In2SnGeGa2Se6 (space group No. 38) (+0.75% (001) biaxial strain) was studied in r²SCAN, where its unit cell dimension a equals 5.736 angstrom, its unit cell dimension b equals 5.729 angstrom, its c-axis lattice parameter equals 17.51 angstrom, its crystal density equals 5.968 g cm⁻³, its mean nearest-neighbor separation equals 2.782 angstrom and its minimum first-shell distance around In equals 2.865 angstrom.
Y3InS6 (space group No. 36) was studied in HSE, where its unit cell dimension a equals 10.68 angstrom, its unit cell dimension b equals 13.37 angstrom, its c-axis lattice parameter equals 6.573 angstrom, its crystal density equals 4.061 g cm⁻³, its mean nearest-neighbor separation equals 2.572 angstrom and its minimum first-shell distance around S equals 2.422 angstrom.
In the lab, MgIn2Se4 (R-3m) shows a = 4.03, c = 39.7 Å. MgIn2Se4 (space group R-3m) was studied in HSE06+D3, where its unit cell dimension a equals 4.067 angstrom, its c-axis lattice parameter equals 40.19 angstrom, its crystal density equals 4.931 g cm⁻³, its mean nearest-neighbor separation equals 2.564 angstrom and its d_min(In–any atom) equals 2.493 angstrom.
MnGa2SbO8 (space group No. 65) was studied in r²SCAN, where its unit cell dimension a equals 6.325 angstrom, its unit cell dimension b equals 6.462 angstrom, its c-axis lattice parameter equals 5.985 angstrom, its crystal density equals 6.029 g cm⁻³ and its mean nearest-neighbor separation equals 1.904 angstrom.
LaNi2Ga (space group No. 194) was studied in r²SCAN, where its unit cell dimension a equals 4.185 angstrom, its c-axis lattice parameter equals 9.604 angstrom, its crystal density equals 7.433 g cm⁻³ and its mean nearest-neighbor separation equals 2.538 angstrom.
SeOH2 (space group No. 29) (P = 1.5 GPa) was studied in HSE06+D3, where its unit cell dimension a equals 4.195 angstrom, its unit cell dimension b equals 6.883 angstrom, its c-axis lattice parameter equals 6.530 angstrom, its crystal density equals 3.416 g cm⁻³, its mean nearest-neighbor separation equals 1.233 angstrom and its minimum first-shell distance around Se equals 1.479 angstrom.
Within r²SCAN, Ni7AlGe2 (space group I4/mmm) (-0.75% biaxial strain in the (001) plane) is found to have a unit cell dimension a of 3.660 angstrom, a c-axis lattice parameter of 18.23 angstrom, a crystal density of 7.934 g cm⁻³, a mean nearest-neighbor separation of 2.357 angstrom, a minimum first-shell distance around Al of 2.479 angstrom and a maximum first-shell bond length around aluminum of 2.588 angstrom.
AgAuCu4 (space group No. 12) was studied in r²SCAN, where its unit cell dimension a equals 11.51 angstrom, its unit cell dimension b equals 3.678 angstrom, its c-axis lattice parameter equals 7.668 angstrom, its crystal density equals 11.44 g cm⁻³, its mean nearest-neighbor separation equals 2.598 angstrom and its β (conventional cell) equals 90.03 deg.
Pb3HfTi2O9 (space group No. 123) (P = 1.5 GPa) was studied in r²SCAN, where its unit cell dimension a equals 4.007 angstrom, its c-axis lattice parameter equals 11.91 angstrom, its crystal density equals 9.029 g cm⁻³, its mean nearest-neighbor separation equals 2.130 angstrom and its average of the 6 shortest interatomic distances from the Hf site equals 2.033 angstrom.
Within r²SCAN, AlBPSb (space group No. 6) (-1% (001) biaxial strain) is found to have a unit cell dimension a of 6.140 angstrom, a unit cell dimension b of 3.685 angstrom, a c-axis lattice parameter of 6.735 angstrom, a crystal density of 4.153 g cm⁻³, a mean nearest-neighbor separation of 2.168 angstrom and a minimum first-shell distance around B of 1.963 angstrom.
Within r²SCAN, Hf3IrAu2Al3 (space group No. 189) (P = 8 GPa) is found to have a unit cell dimension a of 6.591 angstrom, a c-axis lattice parameter of 4.043 angstrom, a crystal density of 13.13 g cm⁻³, a mean nearest-neighbor separation of 2.614 angstrom, a minimum first-shell distance around Au of 2.560 angstrom and a maximum first-shell bond length around gold of 2.835 angstrom.
Cs2TiF2Br2Cl2 (space group Fmmm) was studied in HSE (remark: doubtful: two programs disagree under PBEsol), where its unit cell dimension a equals 10.30 angstrom and its c-axis lattice parameter equals 10.83 angstrom.